First-principles data

ordered Hf₂In₂.₅Al₀.₅ (P4/m) / DFT-r2SCAN / volume: 21.0 Å³ per atom
Cs₃MoN₃ (cesium molybdenum nitride) (C2/m) / DFT-r2SCAN / volume: 25.6 Å³ per atom
WSiSe₄ (Pca2₁) / r2SCAN+rVV10 / volume: 26.7 Å³ per atom
LiTaCoH₅ (lithium tantalum cobalt hydride) (Imm2) / DFT-r2SCAN / volume: 7.2 Å³ per atom
Li₄WO₅ (lithium tungsten oxide) (I4) / r2SCAN+U / volume: 8.8 Å³ per atom
AuCu3-type ThSn3 (Pm-3m) / DFT-r2SCAN / volume: 26.7 Å³ per atom; vs measured: volume 26.31 Å³/atom (diffraction)
ZrNbSb (zirconium niobium antimonide) (P4/nmm) / DFT-PBE / volume: 21.2 Å³ per atom
K-Au-Tl compound K₃Au₂Tl₃ (P-62m) / r2SCAN+rVV10 / volume: 31.9 Å³ per atom
ZnBiAsBr₂ (Pm) / r2SCAN+D4 / volume: 31.9 Å³ per atom
NaMgP (Pnma) / DFT-r2SCAN / volume: 19.9 Å³ per atom
Sc₆CoTe₂ (scandium cobalt telluride) (P-62m) / r2SCAN+rVV10 / volume: 21.4 Å³ per atom
gamma-zirconium monohydride / DFT-r2SCAN / volume: 13.1 Å³ per atom; vs measured: volume 13.01 Å³/atom (diffraction)
Zr₃As (zirconium arsenide) (I-4) / DFT-r2SCAN / volume: 20.9 Å³ per atom
AuCu3-type ScIn3 (Pm-3m) / r2SCAN+rVV10 / volume: 22.3 Å³ per atom; vs measured: volume 22.18 Å³/atom (diffraction)
Cs₃Ta₃O₁₂B₂ (P31m) / DFT-r2SCAN / volume: 14.0 Å³ per atom
MgBe2Cl6 (C2/m) / r2SCAN+rVV10 / volume: 20.1 Å³ per atom
Ba2Sr4N3H3 (C2/m) / r2SCAN+rVV10 / volume: 20.7 Å³ per atom
Sc-Ta compound ScTa₃ (Fm-3m) / DFT-r2SCAN / volume: 18.9 Å³ per atom
NaRhH₃ (sodium rhodium hydride) (Pm-3m) / DFT-r2SCAN / volume: 8.6 Å³ per atom
B2 MgHo / DFT-r2SCAN / volume: 26.9 Å³ per atom; vs measured: volume 26.79 Å³/atom (diffraction)
trifluoroamine oxide (R3m) / r2SCAN+D4 / volume: 14.7 Å³ per atom
CaMgSn₂O₆ (calcium magnesium tin oxide) (R3) / DFT-r2SCAN / volume: 12.2 Å³ per atom
GdCo₂B₂ (gadolinium cobalt boride) (I4/mmm) / DFT-r2SCAN / volume: 12.0 Å³ per atom
Cd₃AsSeCl (Cm) / DFT-r2SCAN / volume: 29.2 Å³ per atom